Simulation summary

r²SCAN predicts that Hf$_{4}$N (space group No. 64) has a volume per atom of 18 Å³/atom.

PBEsol predicts that anti-CdI2-type Ti2O (space group P-3m1) (-1% uniaxial strain along [1-100]) has a volume per atom of 12 Å³/atom.

r²SCAN gives Cd3HgTe4 (space group Fmm2) a volume per atom of 35 Å³/atom.

PBEsol gives Ag$_{2}$ScSbSe$_{4}$ (space group No. 67) a volume per atom of 22 Å³/atom.

r²SCAN predicts that Mn2SnGe (space group I4mm) (+2% biaxial strain in the (001) plane) has a volume per atom of 15 Å³/atom.

optB88-vdW gives RbTaH$_{6}$ (space group No. 47) (2.5 GPa) a volume per atom of 11 Å³/atom.

PBEsol gives MgAg5Zn2 (space group I4/mmm) a volume per atom of 16 Å³/atom.

CHGNet 0.3.0+D3(BJ) (machine-learned potential) predicts that Sc$_{3}$Y$_{2}$Ga$_{2}$N$_{7}$ (space group No. 160) (6 GPa) has a volume per atom of 11 Å³/atom.

LDA gives KB6 (space group Pm-3m) a volume per atom of 10 Å³/atom.

r²SCAN gives Cd$_{4}$Sn$_{2}$S$_{3}$Te$_{3}$ (space group No. 156) a volume per atom of 25 Å³/atom.

PET-OMAD-S (machine-learned potential) predicts that BaRhIrSn$_{2}$ (space group No. 119) (under biaxial strain of -1.2% in the (100) plane) has a volume per atom of 23 Å³/atom.

PBEsol predicts that Ba$_{2}$TlSbO$_{6}$ (space group No. 225) has a volume per atom of 15 Å³/atom.

PET-OMat-S (machine-learned potential) gives AgAuAl (space group Fmm2) a volume per atom of 17 Å³/atom.

PBEsol predicts that Mn$_{2}$Co$_{2}$PtNi$_{3}$ (space group No. 12) (remark: not the ground state) has a volume per atom of 11 Å³/atom.

r2SCAN+D3(BJ) gives GeCl$_{2}$F$_{3}$I (space group No. 64) a volume per atom of 23 Å³/atom.

r²SCAN predicts that Ti$_{3}$Fe$_{2}$Pd (space group No. 123) (under biaxial strain of +3% in the (001) plane) has a volume per atom of 14 Å³/atom.

r²SCAN gives BaCrO4 (space group I41/a) a volume per atom of 16 Å³/atom. In the lab, BaCrO4 (Pnma) shows a volume of 15.38 Å³/atom (diffraction).

PET-OMAD-S (machine-learned potential) predicts that Sb$_{3}$Te$_{4}$ (space group No. 176) has a volume per atom of 31 Å³/atom.

HSE06 gives Ba2BiI (space group R-3m) a volume per atom of 47 Å³/atom.

PBEsol gives Zn$_{7}$STe$_{6}$ (space group No. 166) a volume per atom of 22 Å³/atom.

LAK predicts that CaPb2 (space group R-3m) has a volume per atom of 37 Å³/atom.

r²SCAN gives MgCd$_{4}$Te$_{5}$ (space group No. 160) a volume per atom of 35 Å³/atom.

r²SCAN gives SrPdCoAl$_{5}$ (space group No. 44) a volume per atom of 18 Å³/atom.

PET-OMat-S (machine-learned potential) predicts that ZrNi$_{2}$Hg$_{3}$ (space group No. 191) has a volume per atom of 19 Å³/atom.